Simulation summary

HgZn5S3Te3 (#156) by HSE06 => theoretical smallest direct gap 0.196 eV
CaYNO (#123) by HSE06 => theoretical smallest direct gap 1.764 eV
K3Mg2BiO6 (#12) by HISS+SOC => theoretical smallest direct gap 4.817 eV
ordered Al0.25Ga0.75P (#156), +1.8% shear, axes [0001] and [1-100] by r2SCAN0 => theoretical smallest direct gap 3.209 eV
ordered Ba0.5Sr0.5La2ZnO5 (#97) by HISS => theoretical smallest direct gap 5.733 eV
perovskite MgGeO3 (#62) by HSE06 => theoretical smallest direct gap 5.080 eV [lab value: MgGeO3 (Pbca): optical gap = 5.68 eV (polycrystal, 295 K, diffuse reflectance)]
YInAl2N4 (#82), (001)-plane biaxial strain: +1.5% by B3PW91 => theoretical smallest direct gap 3.592 eV, energy relative to the unstrained cell 2.289 meV/atom, mean in-plane stress, positive in tension 1.821 GPa
NaHHfF6 (P1) by HSE06 => theoretical smallest direct gap 9.355 eV, shear modulus (Hill average) 8.49 GPa, Young's modulus (Hill average) 20.77 GPa, Poisson's ratio (Hill average) 0.223, longitudinal speed of sound in a polycrystal 2.412 km/s, transverse speed of sound in a polycrystal 1.440 km/s
Rb2HgSe (#225) by evGW0@r2SCAN => theoretical smallest direct gap 3.159 eV
Ba2ScBiO6 (#148) by r2SCAN (remark: doubtful) => theoretical smallest direct gap 2.349 eV
Ga4AlSb5 (I-4) by PBEsol => theoretical smallest direct gap 0.301 eV [lab value: Al0.2Ga0.8Sb (alloy, F-43m): band gap = 0.94 eV (300 K, cast ingot, p-type 8.6e17 to 2.8e18 cm-3, optical)]
CaAg2TiS4 (#82) by HSE06 => theoretical smallest direct gap 2.786 eV